Ga2MgSc2 (100) surface (P4/mbm)
functional: DFT (PBE)
work function Φ: 3.82 eV

lithium titanyl phosphate (LiTiO(PO4)) (Aem2)
functional: r2SCAN meta-GGA
cell volume per atom: 10.9 Å3/atom
expt.: LiTiO(PO4) (Pnma): volume 10.67 Å³/atom (diffraction)

MgSO4 (R-3c)
functional: DD-r²SCANH
theoretical bandgap energy: 10.35 eV

Ca5Si3 (103) surface (I4/mcm)
functional: r2SCAN meta-GGA
γ_surf: 0.92 J/m²

MoSe2:Ti ([Ti] = 10^20.52 cm⁻³, growth temperature 1100 °C, anion share 0.8)
functional: VASP (PBEsol with hybrid band edges)
remark: in holes, at the solubility limit
log₁₀(doping limit/cm⁻³): 17.52

CuLa3S7Ti (10-10) surface (P63)
functional: r2SCAN meta-GGA
γ_surf: 0.60 J/m²

KLaBe4N4 (P4/nbm)
functional: r²SCAN+rVV10
cell volume per atom: 12.4 Å3/atom

I4K3Tl (Pm-3m)
functional: r²SCAN+rVV10
heat of formation: -1.45 eV/atom

Ca6Pt2Ru (P-62m)
functional: r2SCAN meta-GGA
net magnetization: 0.00 μB/atom

Ga2NiSm (Cmmm)
functional: r2SCAN meta-GGA
theoretical density: 7.85 g cm⁻³
decomposition energy ΔEd (compound minus competing phases): -26 meV atom⁻¹
DOS(EF): 0.51 per eV per atom

ZnCr2O7 (C2/c)
functional: r²SCAN+U
theoretical density: 3.27 g cm⁻³
decomposition energy ΔEd (compound minus competing phases): 47 meV atom⁻¹

Ba2LaO6Ta (C2/m)
functional: r2SCAN meta-GGA
net magnetization: 0.00 μB/atom

rock-salt radium selenide
functional: r²SCAN+rVV10
net magnetization: 0.00 μB/atom

silicon under +0.6% strain with gallium impurities at a concentration of 1×10¹⁶/cm³
functional: VASP (r²SCAN)
dopant ionization energy: 39.3 meV
root mean square (RMS) radius: 2.68 nm
freeze-out temperature Tf: 107 K

Cs2Mg2(SO4)3 (P3)
functional: r2SCAN meta-GGA
net magnetization: 0.00 μB/atom

SiMe3(NHtBu), 150 °C
functional: B3LYP-D3(BJ)
TS energy on the oxide surface: 0.42 eV
reaction energy (oxide surface): -0.84 eV

BRh3Th (221) surface (Pm-3m)
functional: r²SCAN+rVV10
γ_surf: 2.37 J/m²

AsCaIO2 (Cmcm)
functional: r2SCAN meta-GGA
net magnetization: 0.00 μB/atom

γ-chromium oxyhydroxide (Cmc21)
functional: r²SCAN+U+rVV10
heat of formation: -1.91 eV/atom
expt.: Cr2O3(H2O) (phase not stated): formation enthalpy -358 kcal/mol (298 K)

Ru2Pd2Pt (P-3m1)
functional: r2SCAN meta-GGA
theoretical density: 14.04 g cm⁻³
cohesive energy: 5.28 eV/atom
DOS(EF): 1.362 per eV per atom

Ge2LaRh2 (I4/mmm)
functional: r2SCAN meta-GGA
theoretical density: 8.71 g cm⁻³
decomposition energy ΔEd (compound minus competing phases): -48 meV atom⁻¹
cohesive energy: 5.48 eV/atom
DOS(EF): 0.48 per eV per atom

C15 HfW2 (Fd-3m)
functional: DFT (PBE)
net magnetization: 0.00 μB/atom

LiO4ScTi (P4122)
functional: r2SCAN meta-GGA
net magnetization: 0.00 μB/atom

Rb4MgCdO4 (I222)
functional: r2SCAN meta-GGA
theoretical bandgap energy: 2.43 eV